Computed values

In2NP (space group P3m1) was studied in GGA-PBE (remark: without LO-TO splitting), where its highest optical phonon frequency at Γ equals 468 cm-1.
Within r²SCAN, ordered MgS0.625Se0.375 (space group P3m1) (remark: without LO-TO splitting) is found to have a highest optical phonon frequency at Γ of 415 cm-1.
hexagonal diamond Si (uniaxial strain ε = -1.2% along [1-100]) was studied in CHGNet 0.3.0 (machine-learned potential) (remark: without LO-TO splitting), where its highest optical phonon frequency at Γ equals 402 cm-1. In experiments on unstrained Si (4-layer polytype, P63/mmc), the highest zone-centre phonon is 516 cm⁻¹ (powder, Raman at room temperature).
Within r²SCAN, Ga2AlPAs2 (space group P3m1) ((11-20)-plane biaxial strain: +1.5%, cell clamped out of plane) (remark: without LO-TO splitting) is found to have a highest optical phonon frequency at Γ of 402 cm-1.
As2S3 (space group C2/m) was studied in PET-OMat-S+D3(BJ) (machine-learned potential) (remark: without LO-TO splitting), where its highest optical phonon frequency at Γ equals 355 cm-1.
SnS (space group P63mc) (at the lattice parameters of PbS) was studied in r2SCAN+rVV10 (remark: without LO-TO splitting), where its highest optical phonon frequency at Γ equals 247 cm-1.
Within PET-OMat-S (machine-learned potential), WMo (space group Cmmm) (-2% biaxial strain in the (100) plane) (remark: without LO-TO splitting) is found to have a highest optical phonon frequency at Γ of 262 cm-1.
D022 TaAl3 (space group I4/mmm) was studied in GGA-PBEsol (remark: doubtful: differences from other cells or methods may come from unequal k-meshes, smearings or other settings; without LO-TO splitting), where its highest optical phonon frequency at Γ equals 360 cm-1.
ordered PbSe0.5Te0.5 (space group P3m1) was studied in PET-OMat-S (machine-learned potential) (remark: without LO-TO splitting), where its highest optical phonon frequency at Γ equals 113 cm-1.
Within GGA-PBEsol, CeRu2Si2 (space group I4/mmm) (-0.5% biaxial strain in the (001) plane) (remark: without LO-TO splitting) is found to have a highest optical phonon frequency at Γ of 400 cm-1.
SrZrO3 (space group P4mm) was studied in CHGNet 0.3.0 (machine-learned potential) (remark: without LO-TO splitting), where its highest optical phonon frequency at Γ equals 550 cm-1.
Within r²SCAN, wolframite NiWO4 (remark: not the ground state; without LO-TO splitting) is found to have a highest optical phonon frequency at Γ of 876 cm-1. In experiments on it, the highest zone-centre phonon is 890 cm⁻¹ (wolframite, monoclinic P2/c, powder, Raman spectroscopy).